Crystal; Space group; Case; Theory; Remark; Atomic volume [Å^3/atom]; experiment
Ga3Al3P4As2; Pmm2; -1% uniaxial strain along [010]; DFT (PBE); -; 21.6; -
trigonal HfSSe; P3m1, #156; -; r²SCAN+rVV10; -; 23.7; -
orthorhombic MgGeSb2; Pna2_1, #33; -; DFT (PBEsol); -; 31.2; -
monoclinic TaSiC2; Pm, #6; -0.75% [001] uniaxial strain; CHGNet 0.3.0 (machine-learned potential); -; 12.2; -
orthorhombic LiZnF3; Cmcm, #63; P = 8 GPa; DFT (PBE); -; 9.7; -
rhombohedral MgCdZn4S6; R3m, #160; -; MACE-MPA-0 (machine-learned potential); -; 21.7; -
YLuAl2O6; P-3m1; at 20 GPa; DFT (PBEsol); -; 10.4; -
cubic SiGe7; P-43m, #215; -; DFT (PBE); -; 23.4; -
monoclinic SiGe; C2/c, #15; P = 1 GPa; DFT (PBEsol); -; 21.2; -
NbReS2Se2; P-6m2; -; DFT-LDA; -; 18.6; -
fcc tin; -; -; DFT (PBEsol); doubtful: the k-mesh, or the interpolation on it, may be too coarse; 26.3; Sn (I41/amd): volume 27.06 Å³/atom (298 K, diffraction)
V2Se5; P2/m; at 3 GPa; PET-OMat-S (machine-learned potential); -; 24.1; -
rhombohedral Sc2AlGaO6; R3, #146; +2.4% biaxial strain parallel to (0001); DFT (PBE); -; 10.8; -
trigonal Sc4Ga3AlN8; P3m1, #156; -; DFT (PBEsol); -; 12.6; -
monoclinic W2NbCN2; Pm, #6; -; r2SCAN meta-GGA; -; 11.2; -
monoclinic ZnSn2GeO4; Cm, #8; -; rev-vdW-DF2; -; 16.5; -
trigonal CdCu3S4; P3m1, #156; -; DFT (PBEsol); -; 18.5; -
marcasite iron disulfide; Pnnm, #58; -; DFT (PBEsol); -; 13.1; volume 13.61 Å³/atom (diffraction)
cubic barium peroxide (BaO2); Fm-3m, #225; -; DFT (PBEsol); doubtful; 19.0; BaO2 (I4/mmm): volume 16.52 Å³/atom (diffraction)
tetragonal BaTiO3; P4mm; -2% biaxial strain in the (001) plane; rigid-ion Morse (force field); doubtful; 12.6; unstrained BaTiO3 (P4mm): volume 12.81 Å³/atom (298 K, diffraction)
rhombohedral Pd5SiSn; R3m, #160; P = 12 GPa; DFT (PBE); -; 15.0; -
trigonal Sn3S5Se; P3m1, #156; -0.75% biaxial strain parallel to (0001); PBE+D3(BJ); -; 22.8; -
CoPtNi2Al4; I4/mmm; -0.5% biaxial strain in the (001) plane; SevenNet-l3i5 (machine-learned potential); -; 12.7; -
CaBSiN; P4/nmm; -; optB88-vdW; -; 13.0; -